DFT results

ordered PbTe₀.₇₅Se₀.₂₅ in #160 by PET-OMat-S (machine-learned potential) → c44 21.76 GPa, Poisson's ratio (Hill) 0.296, polycrystalline P-wave velocity 2.530 km s⁻¹, polycrystalline shear wave velocity 1.362 km s⁻¹, ΘD (elastic) 138.7 K
Y₆PbSn in #123 by SevenNet-l3i5 (machine-learned potential) → c44 25.46 GPa
Mg₂SbBr in #160 by SevenNet-0+D3(BJ) (machine-learned potential) (remark: doubtful: it relaxed to a cell whose proportions differ from the given one's by over 8%) → c44 5.59 GPa, Poisson's ratio (Hill) 0.393
NbN in #225 by DFT-PBE → c44 73.68 GPa; vs experiment: C44 117 GPa (295 K, neutron scattering)
MoNiSi4 in R-3m by MACE-MPA-0 (machine-learned potential) (remark: doubtful: it relaxed to a cell whose proportions differ from the given one's by over 8%) → c44 118.0 GPa
Ru in #225 by DFT-PBEsol → c44 265.5 GPa, Poisson's ratio (Hill) 0.256, polycrystalline P-wave velocity 6.970 km s⁻¹, polycrystalline shear wave velocity 3.990 km s⁻¹, ΘD (elastic) 555.8 K; vs experiment: Ru (A3, P63/mmc): Debye temperature 580 K; Ru (P63/mmc): longitudinal speed of sound 6530 m/s; Ru (hcp, P63/mmc): Poisson's ratio 0.25, transverse speed of sound 3740 m/s
WV₃C₄ in #164 by GFN1-xTB (tight binding) → c44 96.65 GPa
Sr₂TiNbO₆ in #123 by SevenNet-0 (machine-learned potential) → c44 67.21 GPa, Poisson's ratio (Hill) 0.293, polycrystalline P-wave velocity 7.174 km s⁻¹, polycrystalline shear wave velocity 3.879 km s⁻¹, ΘD (elastic) 547.8 K
Sc₂LuAlO₆ in #146 by MACE-MPA-0 (machine-learned potential) → c44 86.61 GPa, Poisson's ratio (Hill) 0.284, polycrystalline P-wave velocity 7.107 km s⁻¹, polycrystalline shear wave velocity 3.904 km s⁻¹, ΘD (elastic) 575.8 K
B3V3N8 in P-6 by PET-OMAD-S (machine-learned potential) → c44 54.71 GPa, Poisson's ratio (Hill) 0.358, polycrystalline P-wave velocity 9.002 km s⁻¹, polycrystalline shear wave velocity 4.232 km s⁻¹, ΘD (elastic) 668.9 K
Cu by DFT (r2SCAN) → c44 91.80 GPa, Poisson's ratio (Hill) 0.342, polycrystalline P-wave velocity 5.105 km s⁻¹, polycrystalline shear wave velocity 2.499 km s⁻¹, ΘD (elastic) 371.0 K; vs experiment: C44 75.4 GPa (cubic, single crystal, 298 K), Poisson's ratio 0.35 (fcc, 293 K), longitudinal speed of sound 4.7 km/s (polycrystal, 293 K), transverse speed of sound 2.26 km/s (293 K, isotropic solid), Debye temperature 343 K (compiled low-temperature limit)
TiSi in #225 by DFT-PBE → c44 0.97 GPa, Poisson's ratio (Hill) 0.408
HgZnSe2 in P3m1 by DFT-PBEsol → c44 16.70 GPa, Poisson's ratio (Hill) 0.350, polycrystalline P-wave velocity 3.421 km s⁻¹, polycrystalline shear wave velocity 1.643 km s⁻¹, ΘD (elastic) 186.9 K
PbO in P4/nmm by rVV10 → c44 17.44 GPa
Cd₂Zn₅S₆Se in #160 by SevenNet-l3i5 (machine-learned potential) → c44 18.31 GPa
Nb2CrCo3 in P63/mmc by PET-OMat-S (machine-learned potential) → c44 80.77 GPa, Poisson's ratio (Hill) 0.292, polycrystalline P-wave velocity 6.102 km s⁻¹, polycrystalline shear wave velocity 3.304 km s⁻¹, ΘD (elastic) 467.5 K
ordered Hf₀.₂Ti₀.₈N in #166 by PET-OMAD-S (machine-learned potential) → c44 197.2 GPa
ordered NiAs₀.₅Sb₀.₅ in #187 by MACE-MPA-0 (machine-learned potential) → c44 52.86 GPa
La₂ReO₅ in #85 by MACE-MPA-0 (machine-learned potential) → c44 51.82 GPa, Poisson's ratio (Hill) 0.328, polycrystalline P-wave velocity 5.150 km s⁻¹, polycrystalline shear wave velocity 2.604 km s⁻¹, ΘD (elastic) 352.9 K
ordered Cd₀.₈Hg₀.₂Se in #82 by Stillinger-Weber (force field) → c44 32.96 GPa
Li₃SrAlTe₄ in #215 by DFT-PBE → c44 8.19 GPa, Poisson's ratio (Hill) 0.358, polycrystalline P-wave velocity 3.388 km s⁻¹, polycrystalline shear wave velocity 1.595 km s⁻¹, ΘD (elastic) 168.6 K
CoVSi₄ in #166 by PET-OMat-S (machine-learned potential) → c44 114.8 GPa, Poisson's ratio (Hill) 0.301, polycrystalline P-wave velocity 7.201 km s⁻¹, polycrystalline shear wave velocity 3.840 km s⁻¹, ΘD (elastic) 530.4 K
Sr₂AlTaO₆ in #123, at the lattice parameters of Ba₂AlTaO₆ by MACE-MPA-0 (machine-learned potential) → c44 93.10 GPa, Poisson's ratio (Hill) 0.211, polycrystalline P-wave velocity 6.189 km s⁻¹, polycrystalline shear wave velocity 3.744 km s⁻¹, ΘD (elastic) 518.9 K
VHfCN in R3m by SevenNet-l3i5 (machine-learned potential) → c44 173.8 GPa, Poisson's ratio (Hill) 0.292, polycrystalline P-wave velocity 7.081 km s⁻¹, polycrystalline shear wave velocity 3.839 km s⁻¹, ΘD (elastic) 583.1 K
GaAlNP in #156 by DFT (LDA) (remark: doubtful) → c44 51.30 GPa, Poisson's ratio (Hill) 0.283, calculated Vickers hardness (empirical relation) 8.551 GPa, polycrystalline P-wave velocity 6.953 km s⁻¹, polycrystalline shear wave velocity 3.826 km s⁻¹, ΘD (elastic) 512.5 K
wurtzite SiC by PET-OMat-S (machine-learned potential) → c44 152.7 GPa
1T-SnSe₂ by PET-OMat-S+D3(BJ) (machine-learned potential) → c44 7.66 GPa, Poisson's ratio (Hill) 0.289
LaYFe₂O₆ in #164 by SevenNet-l3i5 (machine-learned potential) (remark: not the ground state) → c44 75.58 GPa, Poisson's ratio (Hill) 0.352, polycrystalline P-wave velocity 6.335 km s⁻¹, polycrystalline shear wave velocity 3.026 km s⁻¹, ΘD (elastic) 422.6 K
Ga3SbAs2 in I-4m2 by DFT-PBE (remark: doubtful) → c44 43.19 GPa, Poisson's ratio (Hill) 0.239, calculated Vickers hardness (empirical relation) 5.152 GPa, polycrystalline P-wave velocity 4.394 km s⁻¹, polycrystalline shear wave velocity 2.573 km s⁻¹, ΘD (elastic) 287.4 K
FeNi₃AgAl₃ in #99 by PET-OMat-S (machine-learned potential) → c44 100.1 GPa, Poisson's ratio (Hill) 0.317, polycrystalline P-wave velocity 5.757 km s⁻¹, polycrystalline shear wave velocity 2.982 km s⁻¹, ΘD (elastic) 428.6 K
GaAl₂PAs₂ in #119 by PET-OMAD-S (machine-learned potential) → c44 50.15 GPa, Poisson's ratio (Hill) 0.272, calculated Vickers hardness (empirical relation) 5.767 GPa, polycrystalline P-wave velocity 5.641 km s⁻¹, polycrystalline shear wave velocity 3.156 km s⁻¹, ΘD (elastic) 373.4 K
Cd₂ZnSSe₂ in #119 by SevenNet-l3i5 (machine-learned potential) → c44 23.29 GPa, Poisson's ratio (Hill) 0.352, polycrystalline P-wave velocity 3.812 km s⁻¹, polycrystalline shear wave velocity 1.821 km s⁻¹, ΘD (elastic) 204.4 K